Within MACE-MPA-0+D3(BJ) (machine-learned potential), ordered Hf<sub>0.5</sub>Zr<sub>0.5</sub>O<sub>2</sub> [I4<sub>1</sub>/a, No. 88] is found to have a cell volume per atom of 11.3 A^3/atom.
Within PET-OMAD-S (machine-learned potential), InGaAsSb [P3m1] is found to have a VRH shear modulus G of 24.97 GPa, a Young's modulus E in the Hill approximation of 64.34 GPa, a C<sub>11</sub> of 85.71 GPa, a C<sub>12</sub> of 37.75 GPa, a C<sub>13</sub> of 26.18 GPa and a C<sub>33</sub> of 104.3 GPa.
In<sub>3</sub>GaTe<sub>2</sub>Se<sub>2</sub> [F222, No. 22] ([001] axis strained uniaxially by -1%) was studied in PET-MAD-S 1.6 (machine-learned potential), where its cell volume per atom equals 29.7 A^3/atom.
Within GFN1-xTB (tight binding), Bi<sub>5</sub>Sb<sub>3</sub>Se<sub>12</sub> [Pm, No. 6] (remark: doubtful: it relaxed to a cell whose proportions differ from the given one's by over 8%) is found to have a cell volume per atom of 24.4 A^3/atom.
Mg<sub>3</sub>MnZn<sub>2</sub>O<sub>6</sub> (magnesium manganese zinc oxide) [P3m1, No. 156] (P3m1 ordering, 12% unlike pairs) was studied in DFT (PBE) (remark: doubtful: it includes the strain energy of another functional's geometry), where its E<sub>form</sub> equals -2.02 eV/atom.
VWN2 [P4/mmm] was studied in DFT (PBE), where its density equals 11.28 g cm⁻³, its mean distance to the closest neighbouring atom equals 2.121 Å, its a equals 3.020 Å, its cell parameter along the c axis equals 4.243 Å and its mean V-site bond distance (CN = 6) equals 2.131 Å.
Within DFT (r2SCAN), PbSi<sub>7</sub>C<sub>8</sub> [Pm, No. 6] is found to have a mean Pb-site bond distance (CN = 4) of 2.149 Å.
Within PBE+U, Ba2MnAlF9 [P21] is found to have a maximum atom-resolved spin moment of 4.660 Bohr magnetons.
Within optB88-vdW, CdMgTe2 [P3m1] is found to have a hole conductivity effective mass (directional harmonic mean) of 0.275 m0.
Within PET-OMat-S (machine-learned potential), Ti6NbN7 [R-3m] (at 9 GPa) is found to have a cell volume per atom of 9.5 A^3/atom.
Within LAK, Ba2TiZrO6 [P4/mmm] is found to have an effective mass of electrons of 0.70 m0.
TaSF<sub>2</sub> [P4/mmm, No. 123] (+1% isotropic strain within the (001) plane) was studied in DFT (LDA), where its mean density of states in a window of roughly ±0.2 eV centred on E<sub>F</sub> equals 0.440 states/eV per atom, its mean Fermi speed equals 5.245 10⁵ m/s, its strain energy per atom equals 3.805 meV/atom and its ⟨σ<sub>∥</sub>⟩ (tension positive) equals 3.059 GPa.
Within DFT (PBEsol), Sc<sub>2</sub>Ti<sub>2</sub>O<sub>7</sub> (scandium titanium oxide) [C2/m, No. 12] is found to have a calculated minimum direct band gap of 3.807 eV.
ordered AlSe<sub>0.5</sub>S<sub>0.5</sub> [P3m1, No. 156] (biaxially strained by +4.5% in the (0001) plane, cell otherwise fixed) was studied in r2SCAN+D3(BJ), where its hole conductivity effective mass (directional harmonic mean) equals 0.691 m0 and its ⟨σ<sub>∥</sub>⟩ (tension positive) equals 5.293 GPa.
Within GFN1-xTB (tight binding), Zr<sub>3</sub>S<sub>4</sub> (zirconium sulfide) [Cmmm, No. 65] (-3% isotropic strain within the (100) plane) is found to have a calculated bandgap energy of 0.00 eV.
Measurements on Ir (Fm-3m) find a C44 of 270 GPa (0 K), a Poisson's ratio of 0.26 (fcc, 298 K, annealed), a longitudinal speed of sound of 5.38 km/s (298 K), a transverse speed of sound of 3050 m/s (fcc) and a Debye temperature of 420 K (low-temperature value). Within DFT (r2SCAN), Ir is found to have a C<sub>44</sub> of 277.5 GPa, a VRH Poisson's ratio of 0.238, an aggregate compressional wave velocity V<sub>P</sub> of 5.574 km/s, an aggregate shear-wave velocity V<sub>S</sub> of 3.267 km/s and a Debye temperature derived from elastic moduli of 445.3 K.
PtNi<sub>3</sub>Al<sub>4</sub> intermetallic [P4/mmm, No. 123] was studied in DFT (PBE), where its mean density of states in a window of roughly ±0.2 eV centred on E<sub>F</sub> equals 0.413 states/eV per atom.
rock-salt SnSe [Fm-3m, No. 225] (biaxially strained by +1.6% in the (001) plane, cell otherwise fixed) was studied in DFT (r2SCAN), where its strain energy per atom equals 5.910 meV/atom and its ⟨σ<sub>∥</sub>⟩ (tension positive) equals 2.128 GPa.
Al<sub>6</sub>PAs<sub>5</sub> [Cm, No. 8] was studied in DFT (r2SCAN), where its density equals 3.494 g cm⁻³, its mean distance to the closest neighbouring atom equals 2.430 Å, its a equals 17.38 Å, its b-axis length equals 3.993 Å, its cell parameter along the c axis equals 7.986 Å and its lattice angle β of the conventional cell equals 103.3 degrees.
Within PET-MAD-S 1.6 (machine-learned potential), ordered Ga<sub>0.75</sub>Al<sub>0.25</sub>Sb [Amm2, No. 38] ([010] axis strained uniaxially by -1%) is found to have a cell volume per atom of 28.9 A^3/atom.
Within DFT (LDA), YSiGeNbO<sub>8</sub> [I-4m2, No. 119] is found to have a C<sub>13</sub> of 145.1 GPa, a C<sub>33</sub> of 450.5 GPa, a C<sub>44</sub> of 89.63 GPa, a VRH Poisson's ratio of 0.314, an aggregate compressional wave velocity V<sub>P</sub> of 8.182 km/s and an aggregate shear-wave velocity V<sub>S</sub> of 4.260 km/s.
Within DFT (LDA), ScHfCu<sub>2</sub> intermetallic [P4/mmm, No. 123] ([100] axis strained uniaxially by +1%) is found to have a cell volume per atom of 15.7 A^3/atom.
WNb intermetallic [Cmmm, No. 65] was studied in MACE-MPA-0 (machine-learned potential), where its VRH shear modulus G equals 92.79 GPa, its Young's modulus E in the Hill approximation equals 250.7 GPa, its VRH Poisson's ratio equals 0.351, its aggregate compressional wave velocity V<sub>P</sub> equals 5.465 km/s, its aggregate shear-wave velocity V<sub>S</sub> equals 2.621 km/s and its Debye temperature derived from elastic moduli equals 341.1 K.
ordered MgS<sub>0.5</sub>Se<sub>0.5</sub> [P-4m2, No. 115] was studied in hybrid DFT (HSE06), where its calculated minimum direct band gap equals 3.744 eV.